Calculated properties

According to MACE-MPA-0 (machine-learned potential), B1 InAs has a longitudinal acoustic velocity (polycrystalline average) of 3.837 km/s, a speed of sound (shear waves, polycrystal) of 1.998 km/s and an elastic-constant Debye temperature T$_{D}$ of 232.7 K. Experiment gives InAs (F-43m) a longitudinal speed of sound of 4.35 km/s and a transverse speed of sound of 2.35 km/s. Experiment gives InAs (zinc blende, F-43m) a Debye temperature of 247 K. According to MACE-MPA-0 (machine-learned potential), cubic Al$_{12}$Cr (space group #204) has a longitudinal acoustic velocity (polycrystalline average) of 6.753 km/s, a speed of sound (shear waves, polycrystal) of 3.706 km/s and an elastic-constant Debye temperature T$_{D}$ of 487.6 K. According to r2SCAN meta-GGA, monoclinic Nb$_{2}$Ta$_{3}$Te$_{4}$ (space group #8) (remark: doubtful: it relaxed to a cell whose proportions differ from the given one's by over 8%) has a longitudinal acoustic velocity (polycrystalline average) of 3.255 km/s, a speed of sound (shear waves, polycrystal) of 1.823 km/s and an elastic-constant Debye temperature T$_{D}$ of 210.2 K. At the MACE-MPA-0 (machine-learned potential) level, rock-salt ZnSe shows a longitudinal acoustic velocity (polycrystalline average) of 4.377 km/s, a speed of sound (shear waves, polycrystal) of 2.413 km/s and an elastic-constant Debye temperature T$_{D}$ of 298.8 K. In the lab, ZnSe (F-43m) shows a longitudinal speed of sound of 4.27 km/s (298 K), a transverse speed of sound of 2.46 km/s and a Debye temperature of 278.5 K (from elastic constants, ultrasonic elastic constants at low temperature). According to r2SCAN meta-GGA, monoclinic Ni$_{5}$Pd$_{2}$Fe$_{2}$ (space group #12) has a longitudinal acoustic velocity (polycrystalline average) of 5.632 km/s, a speed of sound (shear waves, polycrystal) of 2.880 km/s and an elastic-constant Debye temperature T$_{D}$ of 420.5 K. At the r2SCAN meta-GGA level, monoclinic Ga$_{2}$AlInAs$_{2}$Sb$_{2}$ (space group #8) shows a longitudinal acoustic velocity (polycrystalline average) of 4.493 km/s, a speed of sound (shear waves, polycrystal) of 2.571 km/s and an elastic-constant Debye temperature T$_{D}$ of 282.7 K. According to DFT (PBEsol), monoclinic Cu$_{4}$NiCo (space group #8) has a longitudinal acoustic velocity (polycrystalline average) of 5.438 km/s, a speed of sound (shear waves, polycrystal) of 2.697 km/s and an elastic-constant Debye temperature T$_{D}$ of 405.1 K. At the DFT (PBEsol) level, orthorhombic BiSc$_{8}$SbSe$_{6}$ (space group #65) shows a longitudinal acoustic velocity (polycrystalline average) of 4.946 km/s, a speed of sound (shear waves, polycrystal) of 2.740 km/s and an elastic-constant Debye temperature T$_{D}$ of 328.5 K. At the DFT (PBEsol) level, TaMoRh8 (space group Cmmm) shows a longitudinal acoustic velocity (polycrystalline average) of 6.045 km/s, a speed of sound (shear waves, polycrystal) of 3.340 km/s and an elastic-constant Debye temperature T$_{D}$ of 459.2 K. At the DFT (PBEsol) level, monoclinic Sc$_{3}$LuGe$_{4}$ (space group #8) shows a longitudinal acoustic velocity (polycrystalline average) of 5.245 km/s, a speed of sound (shear waves, polycrystal) of 3.088 km/s and an elastic-constant Debye temperature T$_{D}$ of 381.4 K. According to MACE-MPA-0+D3(BJ) (machine-learned potential), AlGa4NP4 (space group P1) has a longitudinal acoustic velocity (polycrystalline average) of 6.070 km/s, a speed of sound (shear waves, polycrystal) of 3.276 km/s and an elastic-constant Debye temperature T$_{D}$ of 415.8 K. According to SevenNet-0 (machine-learned potential), cubic RhLiK$_{2}$F$_{6}$ (space group #225) has a longitudinal acoustic velocity (polycrystalline average) of 4.393 km/s, a speed of sound (shear waves, polycrystal) of 2.104 km/s and an elastic-constant Debye temperature T$_{D}$ of 293.4 K. According to GFN1-xTB (tight binding), cubic ordered CuI$_{0.25}$Cl$_{0.75}$ (space group #215) has a longitudinal acoustic velocity (polycrystalline average) of 4.146 km/s, a speed of sound (shear waves, polycrystal) of 1.787 km/s and an elastic-constant Debye temperature T$_{D}$ of 211.7 K. According to DFT (PBEsol), cubic NaH (space group #225) has a longitudinal acoustic velocity (polycrystalline average) of 5.959 km/s, a speed of sound (shear waves, polycrystal) of 3.753 km/s and an elastic-constant Debye temperature T$_{D}$ of 513.3 K. At the DFT-LDA level, rock-salt KI shows a longitudinal acoustic velocity (polycrystalline average) of 2.725 km/s, a speed of sound (shear waves, polycrystal) of 1.454 km/s and an elastic-constant Debye temperature T$_{D}$ of 141.9 K. Measurements on it find a longitudinal speed of sound of 2.62 km/s (at 298 K), a transverse speed of sound of 1.382 km/s (rock salt, single crystal, 295 K, Hill average of single-crystal constants, ultrasonic pulse) and a Debye temperature of 132 K (cubic). According to SevenNet-0 (machine-learned potential), cubic Fe$_{3}$LiC (space group #221) has a longitudinal acoustic velocity (polycrystalline average) of 6.482 km/s, a speed of sound (shear waves, polycrystal) of 3.543 km/s and an elastic-constant Debye temperature T$_{D}$ of 530.0 K. At the HSE06 hybrid DFT level, rock-salt InN (space group Fm-3m) shows a longitudinal acoustic velocity (polycrystalline average) of 6.329 km/s, a speed of sound (shear waves, polycrystal) of 3.624 km/s and an elastic-constant Debye temperature T$_{D}$ of 516.4 K. As measured, InN (P63mc) has a Debye temperature of 660 K (calorimetric, fit over narrow temperature range, heat capacity Debye fit). According to PET-OMat-S (machine-learned potential), orthorhombic Al$_{2}$Ga$_{5}$InP$_{2}$As$_{6}$ (space group #42) has a longitudinal acoustic velocity (polycrystalline average) of 5.003 km/s, a speed of sound (shear waves, polycrystal) of 2.889 km/s and an elastic-constant Debye temperature T$_{D}$ of 332.6 K. At the DFT (PBEsol) level, orthorhombic Co$_{2}$FeScSb$_{2}$ (space group #31) shows a longitudinal acoustic velocity (polycrystalline average) of 5.270 km/s, a speed of sound (shear waves, polycrystal) of 2.784 km/s and an elastic-constant Debye temperature T$_{D}$ of 362.2 K. According to N12, monoclinic GaAl$_{2}$InAs$_{2}$Sb$_{2}$ (space group #8) has a longitudinal acoustic velocity (polycrystalline average) of 4.480 km/s, a speed of sound (shear waves, polycrystal) of 2.537 km/s and an elastic-constant Debye temperature T$_{D}$ of 281.0 K. According to DFT (PBEsol), orthorhombic Cd$_{2}$Mg$_{2}$S$_{3}$Se (space group #47) has a longitudinal acoustic velocity (polycrystalline average) of 5.310 km/s, a speed of sound (shear waves, polycrystal) of 2.962 km/s and an elastic-constant Debye temperature T$_{D}$ of 365.1 K. According to DFT (PBEsol), orthorhombic Pd$_{7}$Fe$_{2}$ (space group #69) has a longitudinal acoustic velocity (polycrystalline average) of 5.084 km/s, a speed of sound (shear waves, polycrystal) of 2.514 km/s and an elastic-constant Debye temperature T$_{D}$ of 348.3 K. At the MACE-MPA-0 (machine-learned potential) level, half-Heusler IrTiAs shows a longitudinal acoustic velocity (polycrystalline average) of 5.059 km/s, a speed of sound (shear waves, polycrystal) of 2.081 km/s and an elastic-constant Debye temperature T$_{D}$ of 269.2 K. According to GFN1-xTB (tight binding), monoclinic Ga$_{3}$Al$_{2}$NP$_{4}$ (space group #5) has a longitudinal acoustic velocity (polycrystalline average) of 6.124 km/s, a speed of sound (shear waves, polycrystal) of 3.462 km/s and an elastic-constant Debye temperature T$_{D}$ of 423.3 K.